monoclinic ordered In0.75Al0.25P in Cm, monoclinic, -2.4% uniaxial deformation along [001]
functional: vdW-DF-cx
mean atomic volume: 24 Å^3/atom

trigonal HfZrVN3 in P3m1, trigonal, under biaxial strain of -2.4% in the (0001) plane
functional: PET-OMat-S (machine-learned potential)
mean atomic volume: 11 Å^3/atom

monoclinic Ni2InSb in P2_1, monoclinic, under 6 GPa pressure
functional: DFT-LDA
mean atomic volume: 15 Å^3/atom

tetragonal ordered Ge0.125Si0.875 in P-4m2, tetragonal, under biaxial strain of -2% in the (001) plane
functional: PET-MAD-S 1.6 (machine-learned potential)
mean atomic volume: 20 Å^3/atom

tetragonal BaAl4 in I4/mmm, tetragonal, under biaxial strain of +3% in the (001) plane
functional: DFT-LDA
mean atomic volume: 23 Å^3/atom

rhombohedral ordered Sc0.8Al0.2N in R-3m, rhombohedral
functional: SevenNet-0+D3(BJ) (machine-learned potential)
mean atomic volume: 11 Å^3/atom

trigonal HgSe in P3_221, trigonal
functional: PET-OMat-S (machine-learned potential)
mean atomic volume: 29 Å^3/atom
observed: HgSe (F-43m): volume = 27.98 Å³/atom (diffraction)

orthorhombic TaCuAl in Amm2, orthorhombic, under 6 GPa pressure
functional: GGA-PBEsol
mean atomic volume: 14 Å^3/atom

monoclinic HfTi2IrSi4 in Pm, monoclinic, under biaxial strain of +2.4% in the (001) plane
functional: r²SCAN
mean atomic volume: 15 Å^3/atom

monoclinic LiBaMnF6 in Cc, monoclinic
functional: PBE+U
mean atomic volume: 15 Å^3/atom

hexagonal-diamond Ge
functional: DFT-LDA
mean atomic volume: 22 Å^3/atom
observed: Ge (Fd-3m): volume = 22.63 Å³/atom (298 K, diffraction)

orthorhombic TaNbSe5 in Cmcm, orthorhombic, under 1 GPa pressure
functional: PET-OMat-S (machine-learned potential)
mean atomic volume: 40 Å^3/atom

rock-salt AgCl in Fm-3m, at 2 GPa
functional: PET-OMat-S (machine-learned potential)
mean atomic volume: 21 Å^3/atom
observed: AgCl (Fm-3m) at ambient pressure: volume = 21.33 Å³/atom (diffraction)

orthorhombic AgAuS in Cmcm, orthorhombic
functional: SevenNet-0 (machine-learned potential)
mean atomic volume: 22 Å^3/atom

cubic CuRh2P2I2 in F-43m, cubic
functional: GGA-PBE
mean atomic volume: 23 Å^3/atom

trigonal In3AlP3As in P3m1, trigonal, -0.75% uniaxial deformation along [0001]
functional: r²SCAN
mean atomic volume: 25 Å^3/atom

Na2MnF6 in Fm-3m
functional: PET-OMat-S (machine-learned potential)
mean atomic volume: 13 Å^3/atom

orthorhombic TiAgCoAl in Pmmm, orthorhombic
functional: PET-OMat-S (machine-learned potential)
mean atomic volume: 15 Å^3/atom

zinc-blende TiC in F-43m, cubic
functional: GGA-PBEsol
mean atomic volume: 13 Å^3/atom
observed: TiC (Fm-3m): volume = 10.13 Å³/atom (diffraction)

hexagonal TiSiC2 in P6_3mc, hexagonal, -1.5% uniaxial deformation along [0001]
functional: PET-OMat-S (machine-learned potential)
mean atomic volume: 12 Å^3/atom

hexagonal HfCo6Ge3Si3 in P-6m2, hexagonal, -0.75% uniaxial deformation along [11-20]
functional: GGA-PBEsol
mean atomic volume: 12 Å^3/atom

rhombohedral SbTe3 in R3m, rhombohedral, under 2 GPa pressure
functional: PET-MAD-S 1.6 (machine-learned potential)
mean atomic volume: 30 Å^3/atom

orthorhombic TiSiO4 in Cmmm, orthorhombic
functional: PBEsol+U
mean atomic volume: 9 Å^3/atom

monoclinic ZrCl4 in P2/c, monoclinic
functional: MACE-MPA-0+D3(BJ) (machine-learned potential)
mean atomic volume: 28 Å^3/atom
observed: volume = 27.82 Å³/atom (diffraction)

Pd3Ga in Pm-3m
functional: SevenNet-l3i5 (machine-learned potential)
mean atomic volume: 15 Å^3/atom

orthorhombic TaHf2WO8 in Cmm2, orthorhombic
functional: SevenNet-l3i5 (machine-learned potential)
mean atomic volume: 13 Å^3/atom

monoclinic MgCdZn2Te4 in Pm, monoclinic
functional: GGA-PBEsol
mean atomic volume: 31 Å^3/atom

monoclinic GeSi2C2Sn in Cm, monoclinic, +0.5% uniaxial deformation along [010]
functional: GGA-PBEsol
mean atomic volume: 15 Å^3/atom

tetragonal Ba2ZrTiO6 in P4/mmm, tetragonal, relaxed from P4/mmm
functional: rigid-ion Morse (force field)
mean atomic volume: 14 Å^3/atom

monoclinic ordered Ge0.3Si0.7 in Cm, monoclinic, under biaxial strain of +2% in the (100) plane
functional: GGA-PBE
mean atomic volume: 22 Å^3/atom

monoclinic BiSbS3 in C2, monoclinic, under biaxial strain of +1% in the (001) plane
functional: CHGNet 0.3.0 (machine-learned potential)
mean atomic volume: 27 Å^3/atom

W2MoSi6 in C222, +1% biaxial strain in the (001) plane
functional: GGA-PBEsol
mean atomic volume: 14 Å^3/atom